First-principles data

formula & space group & system & method & remark & result & expt. \\
\hline
Cu1 Ir2 & P2/m, monoclinic & - & PBEsol & - & formation energy 0.17 eV/atom & - \\
Hf1 In2 Rh4 Si1 & P4/mmm, tetragonal & +1% biaxial strain in the (001) plane & HSEsol & - & density of states within about 0.2 eV of the Fermi level 0.377 states/eV per atom; energy relative to the unstrained cell 2.756 meV/atom; mean in-plane stress, positive in tension 2.821 GPa & - \\
Al1 Co3 Mn5 Nb3 & P3m1, trigonal & - & r2SCAN & - & volume 12.4 Å³/atom & - \\
Ag1 Zn5 & Cmmm, orthorhombic & +2.4% biaxial strain in the (001) plane, other dimensions held & N12 & - & density of states within about 0.2 eV of the Fermi level 0.299 states/eV per atom & - \\
B1 Cl5 Ge1 H3 P1 Pb1 & P21/m, monoclinic & at 1 GPa & DD-RSH-CAM & - & theoretical smallest direct gap 3.301 eV & - \\
Ge6 S3 Se2 Te1 & Cm, monoclinic & +2.4% biaxial strain in the (001) plane, other dimensions held & PBEsol & - & mean distance to the nearest neighbour 2.580 Å; shortest distance from S to its first shell of neighbours 2.463 Å; longest distance from S to its first shell of neighbours 3.131 Å & - \\
Pt3Rh3Al2 & Pmmm & - & PBEsol & - & density of states within about 0.2 eV of the Fermi level 0.715 states/eV per atom; shear modulus (Hill average) 112.1 GPa; Young's modulus (Hill average) 292.5 GPa; Poisson's ratio (Hill average) 0.305; longitudinal speed of sound in a polycrystal 5.332 km/s; transverse speed of sound in a polycrystal 2.826 km/s & - \\
Au7 Cu2 & P-31m, trigonal & - & SevenNet-l3i5 (machine-learned potential) & without LO-TO splitting & highest zone-center phonon frequency 160 cm-1 & - \\
Hf1 S1 Te1 & R-3m, rhombohedral & - & rev-vdW-DF2 & - & volume 26.3 Å³/atom & - \\
Ni1 Pd1 Si1 Sr1 & P-3m1, trigonal & - & SCAN & - & density of states within about 0.2 eV of the Fermi level 0.508 states/eV per atom & - \\
Ga2B6N5P3 & P3m1 & - & MACE-MPA-0 (machine-learned potential) & - & shear modulus (Hill average) 79.51 GPa; Young's modulus (Hill average) 210.5 GPa; elastic constant C11 287.7 GPa; elastic constant C12 157.7 GPa; elastic constant C13 117.2 GPa; elastic constant C33 447.7 GPa & - \\
Ag1 Zn1 & Fd-3m, cubic & - & HSE06 & - & density of states within about 0.2 eV of the Fermi level 0.221 states/eV per atom & - \\
Al1 As6 Ga4 In1 & Pmm2, orthorhombic & - & HSE06 & - & formation energy -0.47 eV/atom & - \\
Hf5Mo2 & I4/mmm & - & PBEsol & without LO-TO splitting & highest zone-center phonon frequency 261 cm-1 & - \\
Cr1 Cu2 Ni5 & I4/mmm, tetragonal & - & MACE-MPA-0 (machine-learned potential) & - & formation energy -0.01 eV/atom & - \\
Rh1 Sn4 & P3121, trigonal & +1% biaxial strain in the (11-20) plane & r2SCAN & - & density of states within about 0.4 eV of the Fermi level 0.293 states/eV per atom; energy relative to the unstrained cell 2.048 meV/atom; mean in-plane stress, positive in tension 1.404 GPa & - \\
C18H14N2O2Se2 & P21/c & - & SevenNet-0+D3(BJ) (machine-learned potential) & - & volume 9.6 Å³/atom & - \\
Al8 Cu3 Ru1 & C222, orthorhombic & - & r2SCAN & - & volume 14.7 Å³/atom & - \\
F6 Fe1 Rb1 & R-3, rhombohedral & - & vdW-DF-cx & doubtful & mean electron effective mass 5.46 m_e & - \\
Mo4 Nb2 Ru3 & P-3m1, trigonal & - & PBEsol & - & density of states within about 0.2 eV of the Fermi level 1.068 states/eV per atom & - \\
Au1 Bi1 Pb1 & P3m1, trigonal & +2% biaxial strain in the (0001) plane, other dimensions held & MS0 & - & theoretical band gap 0.00 eV & - \\
α-Ga4GeO8 & C2/m & +3% uniaxial strain along [010] & r2SCAN & - & lattice constant a 12.05 Å; lattice constant b 3.102 Å; lattice constant c 9.351 Å; density 5.554 g/cm³; mean distance to the nearest neighbour 1.861 Å; shortest distance from O to its first shell of neighbours 1.829 Å & Ga4GeO8 (C2/m): a = 12.169, b = 3.005, c = 9.414 Å (diffraction, on the paper's own axes) \\
C10H8Cl2F2N2Pt & P-1, triclinic & at 1.5 GPa & PET-OMAD-S+D3(BJ) (machine-learned potential) & - & lowest optical phonon at the zone centre (negative if imaginary) 70.24 cm⁻¹ & - \\
Bi2 Fe1 Zr6 & P-62m, hexagonal & - & r2SCAN & - & lowest optical phonon at the zone centre (negative if imaginary) 72.86 cm⁻¹ & - \\
NbPt5Zn2 & I4/mmm & - & LDA & - & density of states within about 0.2 eV of the Fermi level 0.415 states/eV per atom & - \\
Rh1 Sn2 & I4/mcm, tetragonal & +1% biaxial strain in the (001) plane & MGGAC & - & theoretical band gap 0.00 eV & unstrained Rh1 Sn2 (C16, I4/mcm): band gap = 0 eV (a metal, no gap) \\
Al2 Co4 Mo1 W1 & Amm2, orthorhombic & - & MACE-MPA-0 (machine-learned potential) & - & volume 12.5 Å³/atom & - \\
Cd1 Mg7 S6 Se2 & P3m1, trigonal & +2% biaxial strain in the (0001) plane & r2SCAN & - & theoretical smallest direct gap 2.908 eV & - \\
Na2SiMoN4 & I-4 & - & r2SCAN+D3(BJ)-ATM & doubtful & hole mass (harmonic mean over directions) 1.627 m_e & - \\
Al2 Ga1 In1 Sb4 & R3m, rhombohedral & - & PBEsol & without LO-TO splitting & highest zone-center phonon frequency 319 cm-1 & - \\
silver dicyanamide (AgC2N3) & Pnma, orthorhombic & at 4 GPa & r2SCAN & - & lattice constant a 16.01 Å; lattice constant b 3.234 Å; lattice constant c 5.791 Å; density 3.853 g/cm³; mean distance to the nearest neighbour 1.342 Å; shortest distance from C to its first shell of neighbours 1.170 Å & AgC2N3 (Pnma): a = 16.133, b = 3.612, c = 5.983 Å (diffraction, on the paper's own axes) \\
N1 Zr6 & P-31m, trigonal & -1% uniaxial strain along [11-20] & PBEsol & - & density of states within about 0.2 eV of the Fermi level 0.924 states/eV per atom; energy relative to the unstrained cell 0.967 meV/atom; uniaxial stress, positive in tension -1.444 GPa & - \\